Simulation summary

HSE06 gives a (100)-oriented surface of cesium tribromocuprate(II) (I4/mmm) (11.0 Å thick) a calculated smallest direct gap of 0.540 eV.

HSE06 gives SrTcO3(110) (C2/m) (10.4 Å thick) a calculated smallest direct gap of 1.944 eV.

HSE06 predicts that NbWO4(110) (I41md) (9.8 Å thick) (remark: doubtful) has a calculated smallest direct gap of 0.319 eV.

HSE12s predicts that a freestanding sheet of Sb6S4Se2Te3 (Cm) (1L nanosheet) has a calculated smallest direct gap of 1.139 eV and a hole mass (harmonic mean over directions) of 0.355 m_e.

HSE12s+SOC gives CaAl2Si2-type BaMg2As2(11-20) (P-3m1) (8.9 Å thick) a calculated smallest direct gap of 1.838 eV.

HSE06 gives the (10-10) surface of GaAl2As3 (P63mc) (6.9 Å film) a calculated smallest direct gap of 2.047 eV.

GAM predicts that Cs2NiPo2 (Immm) has a calculated smallest direct gap of 0.487 eV.

HISS+SOC predicts that a freestanding sheet of ordered HfS1.5Te0.5 (C2/m) (4 ML) has a calculated smallest direct gap of 0.830 eV.

HSE12 predicts that a slab model of the (11-20) surface of Ga4N3P (film thickness ~8 Å, plane indexed on the ordered lattice) has a calculated smallest direct gap of 1.548 eV.

HSE06 predicts that Cd3SSeTe(010) (Cc) (11.3 Å thick) has a calculated smallest direct gap of 2.013 eV.

HISS gives Ca3VN3 (Cmcm) a calculated smallest direct gap of 2.351 eV.

r2SCAN+SOC gives cubic Rb3Bi (remark: doubtful: the gap is so narrow that the bands may be crossed or inverted) a calculated smallest direct gap of 0.250 eV.

HISS predicts that KMg2Cd2As3 (R-3m) has a calculated smallest direct gap of 1.132 eV.

HSE12s predicts that the (110) surface of wolframite-type ScNbO4 (P2/c) (3.7 Å film) has a calculated smallest direct gap of 5.229 eV. Experimentally, bulk ScNbO4 (monoclinic wolframite-type, P2/c) has a band gap of 4.8 eV (powder, UV-vis diffuse reflectance).

HSE06 gives CsTlZn2Sb2 (P-3m1) a calculated smallest direct gap of 1.034 eV.

HISS+SOC predicts that Cs2HgClBr3(100) (Immm) (10.9 Å thick) has a calculated smallest direct gap of 3.512 eV.

HSE06 gives Sr3CoC3N3(0001) (P63/m) (8.0 Å thick) a calculated smallest direct gap of 0.936 eV.

HSE06 predicts that Ca2GeS4(001) (Fddd) (11.3 Å thick) has a calculated smallest direct gap of 3.288 eV.

HSE06 predicts that K2NaBi(10-10) (P63/mmc) (4.9 Å thick) has a calculated smallest direct gap of 0.553 eV.

HSE12+SOC predicts that the (100) surface of Rb2MgClBr3 (Immm) (12.5 Å film) has a calculated smallest direct gap of 5.196 eV.

HISS predicts that ordered In0.5Al0.5P0.5Sb0.5(11-20) (P3m1) (6.3 Å thick) has a calculated smallest direct gap of 1.401 eV.

HISS+SOC predicts that the (010) surface of Lu2ZrO5 (Cmcm) (10.9 Å film) has a calculated smallest direct gap of 5.028 eV.

PBEsol gives a slab model of the (101) surface of RbIF (about 8 Å thick, orientation given in the ordered crystal's axes, with cesium in place of the outermost rubidium) a calculated smallest direct gap of 1.628 eV.

HSEsol gives hexagonal trisodium phosphide(10-10) (4.3 Å thick) a calculated smallest direct gap of 0.491 eV.